Crystal; Space group; System; Functional; Remark; Result; experiment
PtSe; P4_2/mmc; -; r2SCAN+rVV10; -; cell volume per atom 21 Å³ per atom; -
tetragonal LaBiOS2; -; -; HSE06; -; theoretical smallest direct band-gap energy E_g,dir 1.24 eV; band gap 1.0 eV (tetragonal layered, CeOBiS2 type, powder, diffuse reflectance)
Mn5Si3-type Y5Si3; -; -; r2SCAN+rVV10; -; "Wulff-shape surface energy Σγ_hkl A_hkl/ΣA_hkl 1.47 J m-2; surface area fraction of the dominant form on the equilibrium crystal shape 24 %; flatness of the equilibrium crystal shape 1.22; elongation of the equilibrium crystal habit 1; Wadell sphericity of the Wulff polyhedron 0.97; 5 nm particle formation energy -0.524 eV per atom"; -
Cs2Si2Se5; C2/c; -; r2SCAN+rVV10; -; "density 3.92 g/cm^3; energy relative to the most stable decomposition products -42 meV atom⁻¹; atomization energy per atom 3.75 eV per atom"; -
BaNiSi2; Pmmn; -; r2SCAN; -; mean energy for a set of vacant lattice sites 1.57 eV; -
SrIn2Se2S2; Fddd; -; HSE06; -; "theoretical smallest direct band-gap energy E_g,dir 2.87 eV; theoretical electronic band gap E_g with SOC included 2.78 eV"; -
Mg3CdGa8Sn4N16; I-4m2; (101)-oriented surface; r2SCAN; may be polar; surface energy γ 2.2 J m-2; -
Ta4NiB; P4/nbm; (221)-oriented surface, treated as non-magnetic; r2SCAN; -; surface energy γ 2.9 J m-2; -
SmCu2Ga2; P4/nmm; -; r2SCAN; 4f moments left out; total magnetic moment per atom 0.0 Bohr magnetons per atom; -
Ta3W6Mo; P21/m; -; r2SCAN; -; formation enthalpy -0.1 eV per atom; -
Sc3IrO6; R-3; -; r2SCAN, harmonic; -; "r2SCAN wavenumber of the lowest Γ-point optical phonon (negative when imaginary) 121 1/cm; highest Γ-point phonon frequency without LO-TO splitting (r2SCAN) 676 1/cm; r2SCAN minimum phonon frequency ω_min over cell-doubling modes (< 0 if imaginary) 80 1/cm; most negative vibrational frequency with the r2SCAN meta-GGA (0 if all frequencies are real) 0 1/cm; highest r2SCAN phonon frequency 698 1/cm; r²SCAN mean phonon frequency 372 1/cm"; -
Ba3InRu2O9; P63/mmc; (0001) surface; r2SCAN; -; surface energy γ 1.0 J m-2; -
NbCoAs; Pnma; -; r2SCAN; -; "density 9.01 g/cm^3; energy relative to the most stable decomposition products 32 meV atom⁻¹; atomization energy per atom 5.17 eV per atom; total DOS at the Fermi energy 0.40 per eV per atom"; -
CuMg26Se27; Fm-3m; -; r2SCAN; -; "maximum on-site magnetic moment 0.36 μB; net magnetization 0.01 T; absolute spin polarisation at the Fermi level 100 %; min(E_non-FM) − E_FM 11 meV per magnetic atom"; -
Zr4CuP; P4/mcc; (112)-oriented surface; r2SCAN; -; surface energy γ 1.8 J m-2; -
Fe5Ni2; I4/mmm; -; r2SCAN; 32% if the elements aren't told apart; surface area fraction of the dominant form on the equilibrium crystal shape 17 %; -
Cu2Mg(PO4)2; P1; -; r2SCAN+U+rVV10; -; K_0 100 GPa; -
Ti2NbC2; C2/c; -; PBEsol; -; "density 5.77 g/cm^3; energy relative to the most stable decomposition products 48 meV atom⁻¹; total DOS at the Fermi energy 0.48 per eV per atom"; -
Re2Al; I4/mmm; -; r2SCAN; -; total magnetic moment per atom 0.0 Bohr magnetons per atom; -
Bi24PtSb7S48; P1; (2-12)-oriented surface; r2SCAN+rVV10; -; surface energy γ 0.4 J m-2; -
Hf5Ag3N; P6_3/mcm; treated as non-magnetic; r2SCAN; -; formation enthalpy -0.4 eV per atom; -
perovskite-type GdRh3B; -; -; r2SCAN; -; "maximum on-site magnetic moment 7.06 μB; net magnetization 1.00 T; absolute spin polarisation at the Fermi level 17 %; min(E_non-FM) − E_FM 14 meV per magnetic atom"; saturation moment per atom 1.384 μB (cubic perovskite, powder, in a saturating field, SQUID magnetometry)
Hf2Ge; P-62m; -; r2SCAN; -; lowest energy change on exchanging the positions of two dissimilar atoms 4.44 eV; -
orthorhombic LaYO3; Pnma; -; r2SCAN+rVV10; -; cell volume per atom 15 Å³ per atom; -